Simulation summary

Compound	Space group	Case	Theory	Remark	Result	measured
La3AlO6	R32	-	SevenNet-l3i5 (machine-learned potential)	-	softest optical mode frequency at q = 0 (negative if unstable) 82.85 cm⁻¹	-
In2GaN2As	P3m1	-	PET-OMat-S (machine-learned potential)	-	elastic constant C44 31.64 GPa; VRH Poisson's ratio 0.326; theoretical Vickers hardness (Hv, empirical model) 5.176 GPa; aggregate compressional wave velocity VP 4.671 km s⁻¹; shear sound speed (polycrystalline) 2.375 km s⁻¹; Debye temperature from elastic constants 300.6 K	-
In2AlN3	C2/m	-	DFT (PBE)	-	volume per atom 11.7 Å^3/atom	-
Mg3ScAg4	Im-3m	-	DFT-LDA	-	volume per atom 17.5 Å^3/atom	-
MgAg2La	Fm-3m	-	DFT (PBE)	-	volume per atom 24.0 Å^3/atom	-
rock-salt ZrN	Fm-3m	-	DFT (PBE)	-	volume per atom 12.0 Å^3/atom	volume 11.99 Å³/atom (diffraction)
NaTiSSe	Pmm2	-	RPBE	-	net spin moment 0.25 μB per atom	-
CsI	Fm-3m	ε_biax = -1.5% in the (001) plane	DFT (PBEsol)	without LO-TO splitting	highest-frequency Γ mode without LO–TO splitting 70 cm⁻¹	unstrained CsI (Pm-3m): highest zone-centre phonon 63.71 cm⁻¹ (measured phonon dispersion)